Computed values

Experiment gives bulk LiInO2 (tetragonal, I41/amd) a band gap of 4.0 eV (powder, UV-vis diffuse reflectance).
Task: estimate the DFT (r2SCAN) result for the (100) surface of LiInO2 (I41/amd) (4.3 Å film).
Answer: theoretical energy gap 2.3 eV

Q: What does PET-OMat-S (machine-learned potential) give for the point defect Sb(Si) in Fe2YSi2 (I4/mmm) (1 of 10 replaced)?
A: The substitutional energy is 1.4 eV.

Task: estimate the PBE+D3(BJ) result for a 2D slab of ordered GaTe0.25Se0.5S0.25 (P2/m) (2 monolayers).
Answer: average nearest-neighbor distance ⟨dNN⟩ 2.461 Å, distance between the outermost atomic planes 13.05 Å and average spacing between neighboring layers 7.851 Å

Task: estimate the SevenNet-0 (machine-learned potential) result for ordered Mo0.5W0.5O3 (P4mm).
Answer: highest Γ-point phonon frequency of the simulation cell 923.6 1/cm

Q: What does DFT (PBEsol) give for the (10-10) face of Al3In3SbP2As3 (P31m) (thickness t = 18.6 Å)?
A: The surface energy σ is 0.6 J/m^2.

Q: What does DFT (r2SCAN) give for the point defect Si(N) in In3NP2 (P3m1) (1 of 4 replaced)?
A: The substitutional energy is 0.3 eV.

Measurements on the (001) surface of KCl (Fm-3m) find a surface energy of 0.11 J/m² ((001) face, extrapolated to 0 K, cleavage or contact angle).
Q: What does DFT (PBE) give for the (001) face of potassium chloride (thickness t = 15.6 Å) (remark: doubtful: it includes the strain energy of another functional's geometry)?
A: The surface energy σ is 0.2 J/m^2.

Q: What does PBE+rVV10L give for a slab model of the (001) surface of titanium disilicide (~7 Å thick, outermost Si replaced by Ta)?
A: The theoretical energy gap is 0.0 eV.

Task: estimate the DFT (PBEsol) result for the (10-10) face of Fe3Re (P63/mmc) (thickness t = 8.7 Å) (remark: doubtful).
Answer: density of electronic states g(E) within roughly 0.2 eV on either side of the Fermi level 1.446 states/eV per atom

Q: What does DFT (PBEsol) give for a (11-20) film of CaAlSi (about 10 Å thick (on the ordered crystal's own axes), with Sr for the outermost Ca)?
A: The electron work function is 3.7 eV.

Q: What does DFT (PBEsol) give for the (11-20) face of ordered Mg0.25Cd0.75Se0.5Te0.5 (P3m1) (thickness t = 11.3 Å)?
A: The conduction band minimum below the vacuum level is 4.1 eV.

In the lab, TaPO5 (P21/c) shows a volume of 14.08 Å³/atom (diffraction).
Q: What does PET-OMat-S (machine-learned potential) give for TaPO5 (C2/c)?
A: The volume is 13 Å^3/atom.